DFT results

- orthorhombic P$_{2}$O$_{3}$F$_{4}$ (Pcca, orthorhombic), (301)-oriented surface: r²SCAN+rVV10 specific surface energy 0.16 J m-2
- rhombohedral Li$_{2}$BaGa$_{2}$Ge$_{2}$ (R$\bar{3}$m, rhombohedral), (0001)-oriented surface: DFT-r2SCAN specific surface energy 0.81 J m-2
- orthorhombic K$_{3}$OCl (Pnma, orthorhombic): DFT-HSE06 computed lowest direct bandgap 2.37 eV
- K2Mg3H8 (Cmmm): r²SCANh formation enthalpy -0.32 eV atom⁻¹
- tetragonal SrO$_{2}$ (I4/mmm, tetragonal): DFT-r2SCAN computed lowest direct bandgap 3.48 eV
- ye'elimite (Ca$_{4}$Al$_{6}$O$_{12}$(SO$_{4}$)) (I$\bar{4}$3m, cubic), (100)-oriented surface: DFT-r2SCAN specific surface energy 1.65 J m-2
- trigonal Ti$_{4}$MoCo (P3m1, trigonal): DFT-r2SCAN mean atomic volume 15.4 Å³ per atom
- monoclinic Rb$_{2}$Pb$_{2}$Te$_{3}$ (C2/c, monoclinic): r²SCAN+rVV10 mass per unit volume 5.68 g cm⁻³, formation energy ΔE$_{cp}$ relative to the most competing phases 7 meV/atom, cohesive energy (E$_{coh}$) 3.00 eV atom⁻¹
- TiSi2-type RuAl$_{2}$: DFT-r2SCAN mean atomic volume 13.7 Å³ per atom
- Sc2Se2S (C2/m): DFT-r2SCAN net magnetization 0.00 μB per atom
- rhombohedral Ho$_{3}$ScO$_{6}$ (R$\bar{3}$, rhombohedral), (21$\bar{3}$4)-oriented surface: DFT-r2SCAN (remark: 4f levels left out) ionization potential (IP) 4.98 eV
- tetragonal MgAl$_{2}$SiN$_{4}$ (I$\bar{4}$2m, tetragonal): DFT-HSE06 computed band gap 4.49 eV
- Mn3FeAl4 (P4/mmm), (001) surface: DFT-r2SCAN specific surface energy 2.11 J m-2
- monoclinic SrGa$_{4}$O$_{7}$ (C2/c, monoclinic): DFT-HSE06 computed band gap 4.36 eV
- hexagonal V$_{2}$RuN (P6$_{3}$/mmc, hexagonal): DFT-r2SCAN mass per unit volume 8.10 g cm⁻³, formation energy ΔE$_{cp}$ relative to the most competing phases 48 meV/atom, cohesive energy (E$_{coh}$) 5.91 eV atom⁻¹, N(E$_{F}$) 0.57 per eV per atom
- hexagonal CaIr$_{3}$B$_{2}$ (P6/mmm, hexagonal), (30$\bar{3}$1)-oriented surface: DFT-r2SCAN work function Φ 4.23 eV
- monoclinic Na$_{2}$BeF$_{4}$ (P2$_{1}$/c, monoclinic): DFT-r2SCAN mean atomic volume 12.1 Å³ per atom [lab value: volume 12.51 Å³/atom (diffraction)]
- cubic Na$_{2}$O (Fm$\bar{3}$m, cubic): AFQMC on cohesion (against r²SCAN) ΔE$_{coh}$ (AFQMC − DFT) 0.05 eV atom⁻¹
- Ruddlesden–Popper Sr3Ti2O7 (I4/mmm): AMSET (on r²SCAN+U's bands) electron mobility (μ$_{e}$) of the cell's absorber 71.6 cm² V⁻¹ s⁻¹, hole mobility (μ$_{h}$) of the cell's absorber 12.4 cm² V⁻¹ s⁻¹
- triclinic Fe$_{13}$Ge$_{2}$ (P$\bar{1}$, triclinic), (012)-oriented surface: DFT-PBEsol specific surface energy 2.53 J m-2
- orthorhombic MnFeB$_{3}$ (Cmcm, orthorhombic), u: 7.2, double counting: fixed, bands: pbesol, kelvin: 600: PBEsol+DMFT at 600 K with U = 7.2 eV and a fixed double counting, paramagnetic band gap of the paramagnetic state from DMFT 0.0 eV, largest dynamically screened local magnetic moment along a single axis in the paramagnetic phase (DMFT) 1.54 Bohr magnetons, largest DMFT instantaneous local moment m$_{inst}$ along the spin quantisation axis 2.36 Bohr magnetons
- hexagonal Hf$_{2}$TiN$_{3}$ (P6$_{3}$mc, hexagonal): DFT-r2SCAN mass per unit volume 11.31 g cm⁻³, formation energy ΔE$_{cp}$ relative to the most competing phases 48 meV/atom, cohesive energy (E$_{coh}$) 7.17 eV atom⁻¹, N(E$_{F}$) 0.38 per eV per atom
- Co21Sn2B6 (Fm-3m): DFT-r2SCAN mass per unit volume 8.80 g cm⁻³, formation energy ΔE$_{cp}$ relative to the most competing phases 39 meV/atom, cohesive energy (E$_{coh}$) 5.01 eV atom⁻¹, N(E$_{F}$) 0.93 per eV per atom
- YIn3Se6 (R3): DFT-r2SCAN mean atomic volume 26.7 Å³ per atom